| Compound | Space group | System | Functional | Remark | Result | observed |
|---|---|---|---|---|---|---|
| bct silicon | I4/mmm | - | r2SCAN | - | mean atomic volume 21 Å³/atom | Si (Fd-3m): volume = 20.02 Å³/atom (300 K, diffraction) |
| B2 cobalt aluminide | - | V_Co (q = 0) defect, Co-rich case, periodic cell with 32 atoms | PET-OMat-S (machine-learned potential) | - | formation energy E_f 1.4 eV | - |
| yttrium orthoaluminate | Imma | V_O (q = 0) defect (5-fold site), 40-atom supercell, referenced to the pure elements | optB88-vdW | doubtful: it includes the strain energy of another functional's geometry | formation energy E_f 7.1 eV | - |
| In2GaAs3(11-20) | P3m1 | slab thickness = 6.3 Å | PBEsol | - | EA 4.6 eV | - |
| cubic gallium phosphide(110) | - | slab thickness = 7.7 Å | MS2 | doubtful: it includes the strain energy of another functional's geometry | γ_surf 0.9 J m⁻² | surface energy = 1.9 J/m² (zinc-blende, (110) face) |
| La2Sb | I4/mmm | - | PET-OMat-S (machine-learned potential) | - | ΔHf -0.9 eV/atom | formation enthalpy = -293.8 kJ/mol (300 K, direct-reaction isoperibol calorimetry) |
| zinc-blende HgSe | F-43m | (110) surface, 17.4 Å film | PBEsol | - | ionization potential (IP) 5.2 eV | HgSe (F-43m): ionisation energy = 5.8 eV (photoelectric threshold) |
| niobium | - | (111) thin film, t ≈ 10 Å, outermost Nb atoms replaced with Ti | PBE | - | theoretical electronic band gap 0.0 eV | - |
| Zn2Al5(100) | C2/m | slab thickness = 9.4 Å | PBE | - | DOS within ~0.2 eV of EF 0.432 states/eV per atom | - |
| In4Te2SeS | P3m1 | In_Se (q = 0) defect, 32-atom simulation cell | PBE+D3(BJ) | doubtful: the moment doesn't fit the electron count, so bands are partly filled on this k-mesh | M_tot per cell 0.557 μB; maximum local spin moment 0.076 μB | - |
| Sn2Se3S | - | isolated sheet | PBEsol | - | theoretical largest spacing between adjacent energy levels near the Fermi level 0.804 eV; theoretical energy separation between the highest filled and lowest empty states 0.804 eV | - |
| NiCu6 | C2/m | (100) surface, 4.2 Å film | EAM (force field) | - | γ_surf 2.3 J m⁻² | - |
| wurtzite SiGe(10-10) | - | H-terminated 10.2 Å slab | PBEsol | - | ionization potential (IP) 4.4 eV | - |
| YMn6Sn3SiGe2 | P-6m2 | - | PW91 | - | theoretical electronic band gap 0.0 eV | - |
| silver aluminum telluride | R3m | Sn_Al defect, 1 in every 7 substituted | PBE | - | DOS within ~0.4 eV of EF 0.174 states/eV per atom | - |
| Mg2Cd2HgTeSe4 | C2 | (100) surface, 9.7 Å film | optB88-vdW | - | ionization potential (IP) 6.0 eV | - |